Computed values

formula; space group; system; method; remark; result; observed
RbCeS2; #166; -; r²SCAN; -; largest spin moment on one atom 0.990 μB; -
YGa3N4; Pmm2; -; GFN1-xTB (tight binding); -; volume 12 Å³ per atom; -
niobium dicarbide; #191; at the lattice parameters of NbB2; MS2; -; calculated band gap 0.0 eV; -
Ni8AuCuSn2; #156; -; WC; -; density of states within about 0.4 eV of the Fermi level 1.067 states/eV per atom; -
Pb3Si5C6Ge2; #156; -; r²SCAN+rVV10; -; "density 6.374 g/cm³; mean distance to the nearest neighbour 2.056 Å; lattice constant a 3.217 Å; lattice constant c 28.47 Å; mean distance from the Pb site to its first shell of neighbours 2.265 Å"; -
Fe3Ni; #65; -; LDA; -; "density of states within about 0.2 eV of the Fermi level 1.151 states/eV per atom; mean Fermi velocity 3.017 10⁵ m/s; spin polarisation near the Fermi level 12.86 %; largest spin moment on one atom 2.125 μB; magnetocrystalline anisotropy (positive for an easy axis) 0.022 meV/atom; magnetocrystalline anisotropy per volume (positive for an easy axis) 0.340 MJ/m³"; -
Ca2Ir2Al; #71; +0.75% axial strain in the [001] direction; r²SCAN; -; "density of states within about 0.2 eV of the Fermi level 0.405 states/eV per atom; energy relative to the unstrained cell 0.347 meV/atom; uniaxial stress, positive in tension 0.800 GPa"; -
Pb2MgZnSe4; Pmmm; -; revTPSS; -; density of states within about 0.2 eV of the Fermi level 0.153 states/eV per atom; -
Pb3SeTe2; #139; P = 3 GPa; GGA-PBEsol; -; calculated smallest direct gap 0.154 eV; -
Ti4Co3IrSb4; P-43m; -; evGW0@r²SCAN; -; "calculated smallest direct gap 1.555 eV; median energy of the optical transitions 3.899 eV"; -
Y3Fe5O12; Ia-3d; -; GGA-PBEsol; "doubtful; without LO-TO splitting"; highest zone-center phonon 663 cm⁻¹; highest zone-centre phonon 739 cm⁻¹ (single crystal, polarised Raman scattering)
Rb2CaBr4; #139; -; LAK; -; formation energy -2.3 eV per atom; -
Co3Cu3Al2; #38; -; GGA-PBEsol; -; longest distance from Al to its first shell of neighbours 2.561 Å; -
LaIrFeB2; I-4m2; on the lattice of ScIrFeB2; HSE; -; density of states within about 0.2 eV of the Fermi level 0.351 states/eV per atom; -
Ba3Mn2O7; #44; -; GGA-PBEsol; -; volume 13 Å³ per atom; -
zinc-blende SnGe; -; -; GGA-PBEsol; -; volume 29 Å³ per atom; -